Simulation summary

PBE run on lanthanum aluminium oxide [Imma] finished: volume = 11.1 Å3/atom [experiment: LaAlO3 (Pm-3m): volume 11.11 Å³/atom (diffraction)]
r²SCAN run on Sc3InAl2N6 [C2], -2% uniaxial strain along [001] finished: volume = 10.5 Å3/atom